With DFT-r2SCAN, we obtain for ordered HgGeP₀.₅As₁.₅ in C2, no. 5 (C2 ordering, 42% unlike pairs) a volume per atom of 24.7 A^3/atom.

Calculations on RuO₄ in C2/c, no. 15 (+0.75% uniaxial deformation along [100]) with r2SCAN+D3(BJ) yield a volume per atom of 14.6 A^3/atom.

With DFT-HSE06, we obtain for TlNbF₈ in Amm2, no. 38 a volume per atom of 14.0 A^3/atom.

With DFT-PBEsol, we obtain for LuInSe₂ in R-3m, no. 166 a volume per atom of 26.2 A^3/atom.

With DFT-r2SCAN, we obtain for VMnPd₆ in P4/mmm, no. 123 a volume per atom of 14.6 A^3/atom.

With PET-OMat-S (machine-learned potential), we obtain for LuAuSi in P-6m2, no. 187 a volume per atom of 19.2 A^3/atom. In experiments on LuAuSi (P-6m2), the volume is 18.79 Å³/atom (diffraction).

With DFT (LDA), we obtain for Ag2RuBr6 in R-3 (remark: doubtful) a volume per atom of 23.7 A^3/atom.

With DFT-r2SCAN, we obtain for Ti₄Co₂AgIn₄ in P2/m, no. 10 (-1.2% (001) biaxial strain) a volume per atom of 17.3 A^3/atom.

With SevenNet-0+D3(BJ) (machine-learned potential), we obtain for C₄H₄TlI₃N₂ in P-1, no. 2 (+1.5% uniaxial deformation along [010]) a volume per atom of 19.0 A^3/atom.

With B3LYP, we obtain for C6H11I3N2O in P21/c (at 2 GPa) a volume per atom of 13.4 A^3/atom. In the lab, C6H11I3N2O (P21/c) at ambient pressure shows a volume of 13.64 Å³/atom (150 K, diffraction).

With BEEF-vdW, we obtain for HfPdCo in I4mm, no. 107 a volume per atom of 16.0 A^3/atom.

With PET-MAD-S 1.6+D3(BJ) (machine-learned potential), we obtain for C13H10N4O5 in C2 (at 1 GPa) a volume per atom of 9.1 A^3/atom. In experiments on C13H10N4O5 (C2) at ambient pressure, the volume is 9.89 Å³/atom (120 K, diffraction).

With TM, we obtain for Au5Zn in P-62m a volume per atom of 16.6 A^3/atom.

Calculations on ZrTi₂N₃ in I4/mmm, no. 139 (-0.75% uniaxial deformation along [110]) with DFT-PBEsol yield a volume per atom of 10.2 A^3/atom.

Calculations on PdInF₆ in P2/c, no. 13 with DFT-r2SCAN yield a volume per atom of 13.8 A^3/atom.

With DFT-PBEsol, we obtain for MnSi₆ in Cmcm, no. 63 a volume per atom of 13.5 A^3/atom.

Calculations on HfZr5Se6 in P-62m with HISS+SOC yield a volume per atom of 22.2 A^3/atom.

Calculations on MoCo₄Pt in F-43m, no. 216 with DFT (LDA) yield a volume per atom of 11.3 A^3/atom.

With DFT (LDA), we obtain for BaSrAgP in F-43m, no. 216 a volume per atom of 26.8 A^3/atom.

Calculations on C₄H₁₁NO₂Te in Pmn2₁, no. 31 (pressure: 1.5 GPa) with r2SCAN+D3(BJ) yield a volume per atom of 8.1 A^3/atom.

With DFT-PBEsol, we obtain for CsCl-type FeSi (+0.5% (111) biaxial strain) a volume per atom of 10.2 A^3/atom.

With PET-MAD-S 1.6 (machine-learned potential), we obtain for MgHf₃N₄ in I4/mmm, no. 139 (+1.5% uniaxial deformation along [001]) a volume per atom of 11.4 A^3/atom.

With DFT-PBEsol, we obtain for Ba2InGaO5 in Cm (+1% biaxial strain in the (001) plane) a volume per atom of 16.0 A^3/atom.

With PET-OMat-S+D3(BJ) (machine-learned potential), we obtain for Hg₂Zn₄S₂Te₃Se in Cm, no. 8 a volume per atom of 26.4 A^3/atom.